First-principles data

| formula | symmetry | theory | compression modulus [GPa] | experimental value |
|---|---|---|---|---|
| calcium orthostannate | Pbam, no. 55 | r²SCAN | 132 | bulk modulus 125 GPa (orthorhombic Pb2PtO4-type, 300 K, high-pressure synchrotron powder XRD) |
| YCuZrS4 | Imma | r²SCAN | 75 | - |
| β-diniobium carbide | - | r²SCAN | 250 | - |
| Zr4NiSi | I422, no. 97 | r²SCAN | 122 | - |